According to PBEsol+DMFT, AgCu2Pd6V3 (Cmmm) has a calculated band gap of 0.00 eV. At the r²SCAN level, Cd substituting for V in YVO4 (I41/amd) (1 in 6) shows a net spin moment of the cell of 3 μB and a largest spin moment on one atom of 0.589 μB. At the optPBE-vdW level, the marcasite-type RuN2(001) surface (5.3 Å film) shows a density of states within about 0.2 eV of the Fermi level of 0.343 states/eV per atom. According to GGA-PBEsol, the (110) surface of Co5Pd (P4/mmm) (3.6 Å film) has a net magnetic moment of 1.58 μB/atom. In the lab, SrMgP2O7 (P21/c) shows a volume of 12.72 Å³/atom (293 K, diffraction). At the SevenNet-0+D3(BJ) (machine-learned potential) level, SrMgP2O7 (C2) shows a volume of 12.3 Å³/atom. At the r2SCAN+D4 level, a neutral vacancy on the Ga sublattice (next to 4 N) in Ga2InN2As (P3m1) (48-atom cell) shows a largest spin moment on one atom of 0.186 μB. According to DFT-LDA, AgRhCa2N (P4/mmm) has a density of states within about 0.4 eV of the Fermi level of 0.378 states/eV per atom, a shear modulus (Hill average) of 48.79 GPa, a Young's modulus (Hill average) of 125.1 GPa, an elastic constant C11 of 152.2 GPa, an elastic constant C12 of 22.00 GPa and an elastic constant C13 of 57.88 GPa. According to GGA-PBEsol, the (110) surface of Sc2IrCo (Fm-3m) (6.7 Å film) has a surface energy of 2.02 J/m2. According to GGA-PBEsol, the GaNi4Zr2Sb(10-10) surface (P-3m1) (7.1 Å film) has a work function of 3.91 eV. According to DFT-LDA, a neutral Pd-on-Si antisite defect in PdZr2Si2 (Immm) (35-atom cell) has a density of states within about 0.4 eV of the Fermi level of 0.620 states/eV per atom. According to GGA-PBEsol, S replacing C in Ti2C (Fd-3m) (6.25% S) has a density of states within about 0.4 eV of the Fermi level of 0.589 states/eV per atom. According to GGA-PBEsol, a neutral La interstitial in LaRhGa5 (P4/mmm) (28-atom cell) has a density of states within about 0.4 eV of the Fermi level of 0.436 states/eV per atom. At the OFR2 level, Zn4Mg6Ba (P-6m2) shows a density of states within about 0.4 eV of the Fermi level of 0.413 states/eV per atom. At the HISS level, a (010) surface slab of ZnBeTe2 (about 8 Å thick ({11-20} on the underlying hexagonal axes), with S for the outermost Te) shows an ionization energy of 6.40 eV. According to HSE, the TlCo2Se2(101) surface (I4/mmm) (7.3 Å film) (remark: doubtful: this k-mesh is coarse for a metal) has a work function of 4.23 eV. At the MS-PBEl level, a neutral vacancy on the C sublattice (site 1 of 3) in Nb2Ta3TiC3 (P3m1) (36-atom cell, from the pure elements) (remark: doubtful: it includes the strain energy of another functional's geometry) shows a formation energy of 2.98 eV. At the r²SCAN level, a neutral Ti-on-Au antisite in Ti3AuN2 (P63/mmc) (48-atom cell) shows a mean outward shift of the defect site's first shell of neighbours of 0.011 Å and a largest shift of a host atom of 0.045 Å. According to optB86b-vdW, As replacing Te (site 4 of 4) in SnPb4STe4 (Cm) (1 in 12) (remark: doubtful: it includes the strain energy of another functional's geometry) has a substitution energy of 1.05 eV. According to r²SCAN, the (110) surface of TiNb (Pm-3m) (18.2 Å film) has a density of states within about 0.2 eV of the Fermi level of 1.700 states/eV per atom. According to HSE, the NbLuO4(001) surface (C2/m) (20.2 Å film) has a mean distance to the nearest neighbour of 1.944 Å, a distance between the film's outermost nuclei of 20.00 Å and a shortest distance between two atoms of 1.698 Å. According to HSE, a (010) surface slab of AlGa2Mg3 (about 7 Å thick ({001} on the underlying tetragonal axes), with Cd for the outermost Mg) has a calculated band gap of 0.00 eV. According to DD-r2SCANH, a neutral vacancy on the Ba sublattice in BaKSb (P31m) (27-atom cell) has a calculated widest gap near the Fermi level of 1.215 eV and a largest spin moment on one atom of 0.377 μB. At the GGA-PBEsol level, a neutral Ca-on-Zn antisite defect in Zn2CaSrSi2 (P-3m1) (24-atom cell, from the pure elements) shows a formation energy of 1.72 eV. According to r2SCAN+D3(BJ)-ATM, a neutral Cl vacancy in a sheet of CaOCl (24-atom cell, from the pure elements) (remark: doubtful: it includes the strain energy of another functional's geometry) has a formation energy of 2.76 eV.